Calculated properties

| crystal | symmetry | method | result | experimental value |
|---|---|---|---|---|
| MgCdZn3Te5 | R3m | GW (G₀W₀@PBE) | calculated band gap 2.00 eV | - |
| L11 AuCu | - | PBEsol | volume 14.5 Å³ per atom | AuCu (P4/mmm): volume = 14.39 Å³/atom (diffraction) |
| In3TeSeS | P3m1 | r2SCAN | energy of formation -0.48 eV per atom | - |
| CuAgAl2S2Se2 | P1 | PBEsol | mean electron mass 0.16 electron masses | - |